CuAcO₂ in No. 166; hybrid DFT (HSE06); theoretical minimum direct band gap 3.87 eV
CuAlSiSe4 in I-4; HSE06+D3; theoretical minimum direct band gap 3.18 eV; mass per unit volume 4.66 g/cm^3 [observed: CuAlSiSe4 (tetragonal): density 4.23 g/cm³]
CsLuO₂ in No. 33; hybrid DFT (HSE06); theoretical minimum direct band gap 4.62 eV
CaPtH4 in C2/c; hybrid DFT (HSE06); theoretical minimum direct band gap 3.14 eV
Pb₂MgMoO₆ in No. 146; DFT (r2SCAN); theoretical minimum direct band gap 2.30 eV
US₂O₉ in No. 2; hybrid DFT (HSE06); theoretical minimum direct band gap 4.77 eV
chalcopyrite ZnSiP₂; HSE06+D3; theoretical minimum direct band gap 1.92 eV; mass per unit volume 3.50 g/cm^3; formation energy ΔE_cp relative to the most competing phases -146 meV atom⁻¹ [observed: smallest direct gap 2.96 eV (chalcopyrite, 298 K, at Gamma), density 3.39 g/cm³ (X-ray)]
Cs₂Li₃InO₄ in No. 72; DFT (r2SCAN); theoretical minimum direct band gap 3.53 eV
TiOCl₂ in No. 44; r2SCAN+rVV10; theoretical minimum direct band gap 2.24 eV
Be₇Te₅Se₂ in No. 5; hybrid DFT (HSE06); theoretical minimum direct band gap 3.07 eV; mass per unit volume 4.92 g/cm^3; formation energy ΔE_cp relative to the most competing phases 22 meV atom⁻¹
HgIn₂Se₄ in No. 111; hybrid DFT (HSE06); theoretical minimum direct band gap 1.48 eV [observed: HgIn2Se4 (I-4): band gap 1.45 eV]
tetragonal Na₃SbS₄; hybrid DFT (HSE06); theoretical minimum direct band gap 3.10 eV
CsBO₂ in No. 5; hybrid DFT (HSE06); theoretical minimum direct band gap 5.46 eV
Cs₂PdBr₄ in No. 136; hybrid DFT (HSE06); theoretical minimum direct band gap 2.68 eV
Ca₂AlAsO₆ in No. 225; r2SCAN+rVV10; theoretical minimum direct band gap 3.04 eV
TlAlO₂ in No. 20; hybrid DFT (HSE06); theoretical minimum direct band gap 3.80 eV; mass per unit volume 6.04 g/cm^3; formation energy ΔE_cp relative to the most competing phases 115 meV atom⁻¹
BaLa₂ZnO₅ in No. 140; DFT (r2SCAN); theoretical minimum direct band gap 3.90 eV
PbB2TeO6 in R-3; hybrid DFT (HSE06); theoretical minimum direct band gap 3.86 eV
Rb₂MgCl₄ in No. 139; DFT (r2SCAN); theoretical minimum direct band gap 5.86 eV
AlOCl in Pmmn; hybrid DFT (HSE06); theoretical minimum direct band gap 7.58 eV
Na₄SnS₄ in No. 114; hybrid DFT (HSE06); theoretical minimum direct band gap 3.21 eV
PbV₂O₇ in No. 148; r2SCAN+U; theoretical minimum direct band gap 2.90 eV
K₂PdO₂ in No. 71; hybrid DFT (HSE06); theoretical minimum direct band gap 3.52 eV
matlockite-type SrBrF in No. 129; hybrid DFT (HSE06); theoretical minimum direct band gap 6.42 eV
AsClF₄ in No. 1; hybrid DFT (HSE06); theoretical minimum direct band gap 5.56 eV
ReAlSi in P4/nmm; DFT (r2SCAN); theoretical minimum direct band gap 1.30 eV
WO₃ in No. 227; hybrid DFT (HSE06); theoretical minimum direct band gap 4.27 eV [observed: WO3 (P21/c): smallest direct gap 3.5 eV (direct optical gap, photoelectrochemical)]
Zn₃Be₂Se₅ in No. 5; hybrid DFT (HSE06); theoretical minimum direct band gap 3.30 eV; mass per unit volume 4.94 g/cm^3; formation energy ΔE_cp relative to the most competing phases 16 meV atom⁻¹
Li₂Cd₃Cl₈ in No. 166; r2SCAN+rVV10; theoretical minimum direct band gap 3.72 eV
alpha-SrUO₄; hybrid DFT (HSE06); theoretical minimum direct band gap 3.93 eV
Rb2PtH6 in P-3m1; hybrid DFT (HSE06); theoretical minimum direct band gap 4.81 eV
rhombohedral ZnIn₂S₄; r2SCAN+rVV10; theoretical minimum direct band gap 0.65 eV [observed: band gap 2.99 eV (single crystal, 91 K, optical absorption)]